SiO2 (C2/c) by non-SCC DFTB (tight binding) -> average volume per atom 13.9 Å3/atom; vs lab value: volume = 17.22 Å³/atom (diffraction)
trigonal TiSi3C4 (No. 156) by r2SCAN -> average volume per atom 11.0 Å3/atom
A-site-ordered perovskite BaLaCo2O6 (P4/mmm) by PET-OMat-S (machine-learned potential) -> average volume per atom 12.1 Å3/atom
VCo2PtSi2 (P21/m) by PBEsol -> average volume per atom 12.0 Å3/atom
cubic NiPt2 (No. 225) by revPBE -> average volume per atom 16.2 Å3/atom
triclinic Ag3VO4 (silver orthovanadate) (No. 2), +2% biaxial strain in the (001) plane by r2SCAN -> average volume per atom 14.7 Å3/atom; vs lab value: unstrained Ag3VO4 (C2/c): volume = 14.58 Å³/atom (100 K, diffraction)
wurtzite indium(III) phosphide (No. 186) by revPBE -> average volume per atom 27.1 Å3/atom; vs lab value: InP (F-43m): volume = 25.27 Å³/atom (diffraction)
B4 magnesia, +2% biaxial strain in the (11-20) plane by r2SCAN -> average volume per atom 12.0 Å3/atom; vs lab value: unstrained MgO (Fm-3m): volume = 9.34 Å³/atom (296 K, diffraction)
trigonal Sn2SSe3 (No. 156) by PBEsol+D3(BJ) (remark: doubtful: it relaxed to a cell whose proportions differ from the given one's by over 8%) -> average volume per atom 23.3 Å3/atom
SrTi3O6 (P4/mmm) by r²SCAN+rVV10 -> average volume per atom 11.4 Å3/atom
In4SbAs3 (P-43m) by GFN1-xTB (tight binding) -> average volume per atom 29.7 Å3/atom
trigonal Zr2SSe3 (No. 164) by PBE+D3(BJ) (remark: doubtful) -> average volume per atom 23.7 Å3/atom